Calculated properties

Experiment gives Cu2ZnSiS4 (phase not stated) an optical gap of 3.25 eV (300 K, unpolarized light, optical absorption). When stannite Cu2ZnSiS4 is calculated with hybrid DFT (HSE06), the calculated band-gap energy is 2.6 eV.
We ran hybrid DFT (HSE06) on Pd4Ni4Si3Ge in I4mm and found that its calculated band-gap energy is 0.0 eV.
When AgHg2InSe2S2 in Pc is calculated with DFT (r2SCAN) (remark: doubtful: the gap is so narrow that the bands may be crossed or inverted), the calculated band-gap energy is 0.1 eV.
When Na3YCl6 in R-3 is calculated with TASK, the calculated band-gap energy is 7.1 eV.
We ran DFT (r2SCAN) on H8TiP2F6 in P-3m1 and found that its calculated band-gap energy is 5.8 eV.
When C4H4As8 in P2_1/c (at 4 GPa) is calculated with HSE12, the calculated band-gap energy is 0.0 eV.
When IrCo3 in Imm2 is calculated with hybrid DFT (HSE06), the calculated band-gap energy is 0.0 eV.
When Sr2FeTaO6 (alloy, Pnma) is measured, the band gap is 2.08 eV (nanostructure, diffuse reflectance). We ran DFT (r2SCAN) on Sr2FeTaO6 in P4/mmm (+3% biaxial strain parallel to (001), zero out-of-plane strain) and found that its calculated band-gap energy is 0.0 eV.
We ran DFT (LDA) on AgBC4PN3 in R3m (uniaxially strained by +2.4% along [11-20]) and found that its calculated band-gap energy is 3.8 eV.
We ran hybrid DFT (HSE06) on Sb8Se9 in R-3m (+2% biaxial strain parallel to (0001), zero out-of-plane strain) and found that its calculated band-gap energy is 0.0 eV.
Experiment gives Mg2GeO4 (spinel, Fd-3m) an optical gap of 5.1 eV (film, spectroscopic ellipsometry). When spinel Mg2GeO4 (at 5 GPa) is calculated with DD-RSH-CAM, the calculated band-gap energy is 7.5 eV.
When Pt2FeCo in Imm2 is calculated with SOGGA, the calculated band-gap energy is 0.0 eV.
When PbBi2S4 in R-3m ((0001) biaxial strain, ε = -1%) is calculated with vdW-DF-C09, the calculated band-gap energy is 0.5 eV.
When Ge2SeTe in Cm ((001) biaxial strain, ε = -1.5%) is calculated with QSGW, the calculated band-gap energy is 0.6 eV.
We ran HISS on La8Pt2Se2TeS3 in C2/m (-0.75% biaxial strain in the (100) plane) and found that its calculated band-gap energy is 0.0 eV.
When PtAl4Pb in P4/mmm is calculated with hybrid DFT (HSE06), the calculated band-gap energy is 0.0 eV.
We ran r²SCANh on Mg2Si2SbPAs2 in P1 and found that its calculated band-gap energy is 1.6 eV.
When Cs2MnF6 in P-3m1 ((0001) biaxial strain, ε = +1%) is calculated with B1WC, the calculated band-gap energy is 5.0 eV.
We ran HSE03 on Hf3Zr2MnGaSb2 in Amm2 (no spin) and found that its calculated band-gap energy is 0.0 eV.
We ran EV93 on GaAlPAs in Pmm2 and found that its calculated band-gap energy is 1.7 eV.
We ran DFT (r2SCAN) on Ta6W5Ru in Immm and found that its calculated band-gap energy is 0.0 eV.
When TaVCo2 in P2_1/m (at 8 GPa) is calculated with DFT (r2SCAN), the calculated band-gap energy is 0.0 eV.
When Zr2WTi2C5 in R-3m (at 16 GPa) is calculated with hybrid DFT (HSE06), the calculated band-gap energy is 0.0 eV.
We ran OFR2 on TiSn2NbSe8 in P3m1 ((0001) biaxial strain, ε = -2%) and found that its calculated band-gap energy is 0.0 eV.